Task: estimate the PET-OMat-S (machine-learned potential) result for Cr5AlSi4 [P4/mmm, No. 123].
Answer: elastic stiffness coefficient c44 33.94 GPa, ν_H 0.378, isotropic aggregate V_P 5.742 km/s, polycrystalline shear wave velocity 2.545 km/s and elastic Debye temperature θ_D 368.9 K

Q: What does SevenNet-l3i5 (machine-learned potential) give for PtPd3Ni4 [I4/mmm, No. 139]?
A: The elastic stiffness coefficient c44 is 96.58 GPa, the ν_H is 0.339, the isotropic aggregate V_P is 4.810 km/s, the polycrystalline shear wave velocity is 2.375 km/s and the elastic Debye temperature θ_D is 334.4 K.

Task: estimate the DFT (r2SCAN) result for Ni7Cu2 [P-62m] (remark: doubtful).
Answer: elastic stiffness coefficient c44 44.96 GPa, ν_H 0.339, isotropic aggregate V_P 5.628 km/s, polycrystalline shear wave velocity 2.777 km/s and elastic Debye temperature θ_D 419.4 K

Task: estimate the MACE-MPA-0 (machine-learned potential) result for SrZnSn [P-6m2, No. 187].
Answer: elastic stiffness coefficient c44 22.64 GPa, ν_H 0.227, isotropic aggregate V_P 3.674 km/s, polycrystalline shear wave velocity 2.183 km/s and elastic Debye temperature θ_D 233.8 K

Task: estimate the PET-OMAD-S (machine-learned potential) result for Ga3Al2N4P [R3m, No. 160].
Answer: elastic stiffness coefficient c44 72.96 GPa, ν_H 0.287, estimated Vickers hardness (empirical correlation) 11.50 GPa, isotropic aggregate V_P 7.376 km/s, polycrystalline shear wave velocity 4.033 km/s and elastic Debye temperature θ_D 578.2 K

Task: estimate the DFT (r2SCAN) result for IrIn2 [Fm-3m, No. 225] (lattice parameters set to IrPb2 values).
Answer: elastic stiffness coefficient c44 30.47 GPa, ν_H 0.263, isotropic aggregate V_P 3.084 km/s, polycrystalline shear wave velocity 1.749 km/s and elastic Debye temperature θ_D 199.7 K

Task: estimate the PET-OMAD-S (machine-learned potential) result for YScCSe [P6_3mc, No. 186].
Answer: elastic stiffness coefficient c44 82.14 GPa, ν_H 0.218, isotropic aggregate V_P 6.254 km/s, polycrystalline shear wave velocity 3.754 km/s and elastic Debye temperature θ_D 474.1 K

Q: What does PET-OMat-S (machine-learned potential) give for Sc4PtCu2Ga [R-3m, No. 166]?
A: The elastic stiffness coefficient c44 is 37.39 GPa, the ν_H is 0.314, the isotropic aggregate V_P is 4.774 km/s, the polycrystalline shear wave velocity is 2.486 km/s and the elastic Debye temperature θ_D is 316.9 K.

Task: estimate the DFT (r2SCAN) result for La2Au6Al [P-3m1, No. 164].
Answer: elastic stiffness coefficient c44 29.22 GPa, ν_H 0.390, isotropic aggregate V_P 3.195 km/s, polycrystalline shear wave velocity 1.357 km/s and elastic Debye temperature θ_D 163.8 K

Task: estimate the PET-OMat-S (machine-learned potential) result for Ba6NiCu [P-31c, No. 163].
Answer: elastic stiffness coefficient c44 6.40 GPa, ν_H 0.265, isotropic aggregate V_P 2.300 km/s, polycrystalline shear wave velocity 1.301 km/s and elastic Debye temperature θ_D 117.0 K

Task: estimate the PET-MAD-S 1.6 (machine-learned potential) result for Ta2P [I4/mcm].
Answer: elastic stiffness coefficient c44 97.14 GPa, ν_H 0.278, isotropic aggregate V_P 4.816 km/s, polycrystalline shear wave velocity 2.669 km/s and elastic Debye temperature θ_D 356.8 K

Q: What does MACE-MPA-0 (machine-learned potential) give for ZnH12TeO9 [R3, No. 146]?
A: The elastic stiffness coefficient c44 is 9.60 GPa, the ν_H is 0.284, the isotropic aggregate V_P is 4.275 km/s, the polycrystalline shear wave velocity is 2.348 km/s and the elastic Debye temperature θ_D is 372.0 K.

Task: estimate the MACE-MPA-0 (machine-learned potential) result for CsPtO6I [P312, No. 149].
Answer: elastic stiffness coefficient c44 3.74 GPa, ν_H 0.308, isotropic aggregate V_P 2.956 km/s, polycrystalline shear wave velocity 1.556 km/s and elastic Debye temperature θ_D 194.0 K

Q: What does PET-OMat-S (machine-learned potential) give for Ca4CdSn2 [R-3m, No. 166]?
A: The elastic stiffness coefficient c44 is 22.10 GPa, the ν_H is 0.214, the isotropic aggregate V_P is 4.048 km/s, the polycrystalline shear wave velocity is 2.440 km/s and the elastic Debye temperature θ_D is 253.5 K.

Task: estimate the DFT (r2SCAN) result for CrNi3S4 [P-43m].
Answer: elastic stiffness coefficient c44 16.54 GPa, highest spin magnetic moment among all atomic sites 0.529 μ_B, ν_H 0.316, isotropic aggregate V_P 4.677 km/s, polycrystalline shear wave velocity 2.428 km/s and elastic Debye temperature θ_D 312.8 K

Q: What does PET-OMat-S (machine-learned potential) give for Pt [R-3m, No. 166]?
A: The elastic stiffness coefficient c44 is 26.59 GPa, the ν_H is 0.425, the isotropic aggregate V_P is 3.796 km/s, the polycrystalline shear wave velocity is 1.372 km/s and the elastic Debye temperature θ_D is 185.4 K.
As measured, Pt (Fm-3m) has a Poisson's ratio of 0.39 (298 K), a transverse speed of sound of 1730 m/s (293 K) and a Debye temperature of 229 K. As measured, Pt (phase not stated) has a longitudinal speed of sound of 3.96 km/s (plate (bulk) velocity).

Task: estimate the MACE-MPA-0 (machine-learned potential) result for Nb2Cu3Ni [P6_3/mmc, No. 194].
Answer: elastic stiffness coefficient c44 65.96 GPa, ν_H 0.333, isotropic aggregate V_P 5.426 km/s, polycrystalline shear wave velocity 2.715 km/s and elastic Debye temperature θ_D 378.7 K

Q: What does PET-OMat-S (machine-learned potential) give for Ca2CN2H2 [P-3m1] (on the lattice of Sr2CN2H2)?
A: The elastic stiffness coefficient c44 is 20.25 GPa, the ν_H is 0.136, the isotropic aggregate V_P is 5.267 km/s, the polycrystalline shear wave velocity is 3.417 km/s and the elastic Debye temperature θ_D is 432.5 K.

Task: estimate the DFT (r2SCAN) result for Ni3AuC [Pm-3m, No. 221] (lattice parameters set to Ni3AuO values).
Answer: elastic stiffness coefficient c44 54.17 GPa, highest spin magnetic moment among all atomic sites 0.294 μ_B, ν_H 0.352, isotropic aggregate V_P 5.091 km/s, polycrystalline shear wave velocity 2.435 km/s and elastic Debye temperature θ_D 363.3 K

Q: What does PET-OMat-S (machine-learned potential) give for Ti3SbTe6 [R-3, No. 148]?
A: The elastic stiffness coefficient c44 is 7.81 GPa, the ν_H is 0.322, the isotropic aggregate V_P is 2.957 km/s, the polycrystalline shear wave velocity is 1.516 km/s and the elastic Debye temperature θ_D is 163.8 K.

Task: estimate the MACE-MPA-0 (machine-learned potential) result for Al4B3P3As4 [R3m, No. 160].
Answer: elastic stiffness coefficient c44 32.66 GPa, ν_H 0.333, estimated Vickers hardness (empirical correlation) 4.527 GPa, isotropic aggregate V_P 5.913 km/s, polycrystalline shear wave velocity 2.956 km/s and elastic Debye temperature θ_D 373.8 K

Q: What does SevenNet-0 (machine-learned potential) give for Hf2V3Rh [R-3m]?
A: The elastic stiffness coefficient c44 is 19.13 GPa, the ν_H is 0.430, the isotropic aggregate V_P is 4.412 km/s, the polycrystalline shear wave velocity is 1.550 km/s and the elastic Debye temperature θ_D is 205.9 K.

Task: estimate the SOGGA result for VWMnGe [F-43m, No. 216] (remark: not the ground state; doubtful).
Answer: elastic stiffness coefficient c44 93.67 GPa, ν_H 0.386, isotropic aggregate V_P 5.392 km/s, polycrystalline shear wave velocity 2.325 km/s and elastic Debye temperature θ_D 332.0 K

Task: estimate the MACE-MPA-0 (machine-learned potential) result for CrPt5 [P4/mmm, No. 123].
Answer: elastic stiffness coefficient c44 74.59 GPa, ν_H 0.363, isotropic aggregate V_P 4.168 km/s, polycrystalline shear wave velocity 1.933 km/s and elastic Debye temperature θ_D 262.0 K